Calculated properties

| Crystal | Space group | System | Functional | Remark | Result | lab value |
|---|---|---|---|---|---|---|
| monoclinic ZrSe3 (zirconium triselenide) | P2_1/m | Al(Se) defect (site 2 of 3), 1 out of 24 | rVV10 | - | DOS within ~0.4 eV of E_F 0.196 states/eV per atom | - |
| D03 Fe3Ge | - | - | rVV10 | - | DOS within ~0.4 eV of E_F 0.933 states/eV per atom; spin polarization near the Fermi level -5.61 %; highest spin moment of any atom 2.518 μB | Fe3Ge (Pm-3m): ordered moment 2.2 μB (for Fe, magnetization and Mossbauer spectroscopy) |
| Mo5WAl8 | Amm2 | - | DFT (PBEsol) | - | DOS within ~0.4 eV of E_F 0.699 states/eV per atom | - |
| rhombohedral Al8MgSr3 | R3m | Sn(Al) defect (site 2 of 4), 1 out of 32 | r²SCAN+D3(BJ)+SOC | doubtful | DOS within ~0.4 eV of E_F 0.493 states/eV per atom | - |
| Y2ScGa6 | P-31m | neutral Sc vacancy, 54-atom cell | r2SCAN meta-GGA | - | DOS within ~0.4 eV of E_F 0.403 states/eV per atom | - |
| monoclinic Sb2NiCS2 | Cm | - | DFT (PBEsol) | - | DOS within ~0.4 eV of E_F 0.528 states/eV per atom | - |
| Nb4W2RuCu | R-3m | Ta substituting for W, 1 in 8 | HISS | - | DOS within ~0.4 eV of E_F 0.386 states/eV per atom | - |
| Sc2FeAg | P4/mmm | neutral Ag-on-Sc antisite, 32-atom cell | HSE06 hybrid DFT | - | DOS within ~0.4 eV of E_F 0.373 states/eV per atom | - |
| monoclinic Ru4SrBa3O12 | Pm | Na(Ba) defect (site 2 of 3), 1 out of 6 | DFT (PBEsol) | - | DOS within ~0.4 eV of E_F 0.579 states/eV per atom; spin polarization near the Fermi level 1.51 %; highest spin moment of any atom 0.845 μB | - |
| triclinic NiSr2 | P-1 | - | r2SCAN meta-GGA | - | DOS within ~0.4 eV of E_F 0.904 states/eV per atom | - |
| hexagonal Pt3Np | P6_3/mmc | - | PBEsol+SOC | - | DOS within ~0.4 eV of E_F 1.638 states/eV per atom; highest spin moment of any atom 2.753 μB; maximum magnitude of the site-projected orbital moment 3.525 μB | - |
| monoclinic In6Mg6Sr | C2/m | - | r2SCAN meta-GGA | - | DOS within ~0.4 eV of E_F 0.358 states/eV per atom | - |
| moncheite (platinum ditelluride) | - | Ti(Pt) defect, 11.1% Ti doping | r²SCAN+rVV10 | - | DOS within ~0.4 eV of E_F 0.358 states/eV per atom | - |
| Zr3Pd2Zn7 | C2/m | W substituting for Zr (15-fold site), 1 in 9 | DFT (PBEsol) | - | DOS within ~0.4 eV of E_F 0.754 states/eV per atom | - |
| tetragonal Pd6TiSc | P4/mmm | - | TM | doubtful | DOS within ~0.4 eV of E_F 0.577 states/eV per atom | - |
| cubic GaCoMn2 | F-43m | Ni(Ga) defect, 1 out of 8 | r²SCAN+rVV10 | - | DOS within ~0.4 eV of E_F 0.551 states/eV per atom; spin polarization near the Fermi level -19.10 %; total magnetic moment per cell 65.4 μB; highest spin moment of any atom 3.636 μB | - |
| WPd7 | I4/mmm | - | r2SCAN meta-GGA | - | DOS within ~0.4 eV of E_F 0.760 states/eV per atom | - |
| trigonal Sn3Ge2Se10 | P-3m1 | - | SCAN+rVV10 | - | DOS within ~0.4 eV of E_F 0.274 states/eV per atom | - |
| monoclinic Bi2PtNiO8 | P2/m | v(O)^0 defect (next to 2 Bi and 1 Pt), 24-atom simulation cell | r²SCAN+rVV10 | - | DOS within ~0.4 eV of E_F 0.235 states/eV per atom; spin polarization near the Fermi level 1.96 %; total magnetic moment per cell 3.406 μB; highest spin moment of any atom 1.590 μB | - |
| RhCu2Al4 | Cmmm | neutral Al vacancy (12-fold site), 42-atom cell | HSE06 hybrid DFT | - | DOS within ~0.4 eV of E_F 0.214 states/eV per atom | - |
| monoclinic Sc5Te8 | C2/m | v(Sc)^0 defect (site 1 of 3), 26-atom simulation cell | MS1 | - | DOS within ~0.4 eV of E_F 0.522 states/eV per atom | - |
| orthorhombic WTaSe4 | Pmma | - | r2SCAN meta-GGA | - | DOS within ~0.4 eV of E_F 0.431 states/eV per atom | - |
| tetragonal IrO2 (iridium oxide) | P4_2/mnm | Zr(Ir) defect, 1 out of 8 | rSCAN | - | DOS within ~0.4 eV of E_F 0.447 states/eV per atom | - |
| trigonal Ti6N2O | P-31m | - | HSE06 hybrid DFT | - | DOS within ~0.4 eV of E_F 0.440 states/eV per atom | - |
| rhombohedral PtTi3Se6 | R-3 | - | HSE06 hybrid DFT | doubtful: the average over energy may be far from the value at the Fermi level itself, and can even change the other way | DOS within ~0.4 eV of E_F 0.338 states/eV per atom | - |
| tetragonal NbTiPb2O6 | P4/mmm | Ru(Ti) defect, 1 out of 4 | r²SCAN+SOC | - | DOS within ~0.4 eV of E_F 0.211 states/eV per atom | - |
| trigonal Zn8Ti3Zr | P3m1 | - | r²SCAN+D3(BJ) | - | DOS within ~0.4 eV of E_F 0.433 states/eV per atom; spin polarization near the Fermi level -7.62 %; highest spin moment of any atom 1.410 μB | - |
| Hf4GeC2P | P-6m2 | - | SG4 | - | DOS within ~0.4 eV of E_F 0.316 states/eV per atom | - |
| Ag2Cu3In | P3m1 | Ni substituting for Ag (site 3 of 4), 1 in 16 | DFT (PBEsol) | - | DOS within ~0.4 eV of E_F 0.329 states/eV per atom | - |
| orthorhombic GaZn3Ca2Ge4 | C222 | Cd(Zn) defect (4-fold site), 1 out of 9 | r²SCAN+SOC | - | DOS within ~0.4 eV of E_F 0.201 states/eV per atom | - |
| hexagonal Pd2Ge | P-62m | - | DFT (PBEsol) | - | DOS within ~0.4 eV of E_F 0.237 states/eV per atom | - |
| orthorhombic Ag2Pd | Pnma | v(Ag)^0 defect (site 2 of 2), 36-atom simulation cell | r²SCAN+D3(BJ) | - | DOS within ~0.4 eV of E_F 0.338 states/eV per atom | - |